DFT results

Formula, Space group, System, Theory, Result, lab value
monoclinic Si4GeSn3, "Cm, no. 8", biaxially strained by -4.5% in the (001) plane, SCAN, electronic density of states near the Fermi level (within about 0.2 eV) 0.168 states/eV per atom, -
LiCrO2, C2/m, -, HSEsol, theoretical VBM–CBM gap 4.35 eV, -
orthorhombic Ag6Cl5I, "Cmmm, no. 65", -, r²SCAN, theoretical minimum direct energy gap 2.842 eV, -
orthorhombic SrBiO2Cl, "Cmcm, no. 63", -, PBE0@PBE, theoretical minimum direct energy gap 5.519 eV, band gap = 3.5 eV (powder)
GeSi3O8, P2/m, -2.4% uniaxial strain along [100], PBE0, theoretical VBM–CBM gap 6.31 eV, -
cubic Nb3Sn (niobium stannide), "Pm-3m, no. 221", strained +2.4% in shear between [001] and [110], GGA-PBEsol, theoretical VBM–CBM gap 0.00 eV, "unstrained Nb3Sn (A15, Pm-3n): band gap = 0 eV (a metal, no gap)"
rhombohedral cesium barium bromide (Cs4BaBr6), "R-3c, no. 167", uniaxial strain ε = +1.2% along [11-20], GGA-PBEsol, strain-induced change in total energy 0.309 meV atom⁻¹; uniaxial normal stress (compression negative) 0.203 GPa, -
rhombohedral Ga6AlP2As5, "R3m, no. 160", uniaxial strain ε = +2% along [0001], SCAN, average volume per atom 22.3 Å^3/atom, -